First-principles data

When ZnAlBTe4 in I-4 is calculated with LDA+U, the calculated electronic band gap is 1.56 eV.
When La₂Ru₃Mn in R3̄m is calculated with GGA-PBEsol, the electronic DOS in a window of about ±0.2 eV centered on the Fermi energy is 1.043 states/eV per atom, the spin polarization near EF is -20.46 %, the GH is 17.09 GPa, the aggregate Young's modulus Y (VRH) is 49.24 GPa, the c11 is 167.8 GPa and the c12 is 144.2 GPa.
We ran TPSS on kotulskite (PdTe) in P63/mmc and found that its volume per atom is 21.7 Å3/atom. In the lab, it shows a volume of 21.17 Å³/atom (diffraction).
When ZnAlNO in Pca2₁ is calculated with AK13, the direction-averaged optical dielectric constant is 3.850 and the polarization-averaged long-wavelength refractive index is 1.962.
We ran GGA-PBEsol on TaMoGa in I4mm (remark: without LO-TO splitting) and found that its top zone-centre optical mode is 228 cm⁻¹.
We ran HSE06+D3 on HfRuI₆ in P3̄1m (+0.75% isotropic strain within the (0001) plane) and found that its calculated electronic band gap is 2.39 eV.
When Ti₃NbCN₃ in P4mm is calculated with GGA-PBEsol, the electronic DOS in a window of about ±0.2 eV centered on the Fermi energy is 0.380 states/eV per atom, the GH is 199.7 GPa, the aggregate Young's modulus Y (VRH) is 490.8 GPa, the c11 is 555.4 GPa, the c12 is 220.5 GPa and the c13 is 127.5 GPa.
When ordered In₀.₇₅Ga₀.₂₅S in R3m is calculated with HSE06+D3(BJ), the CBM effective mass is 0.19 mₑ.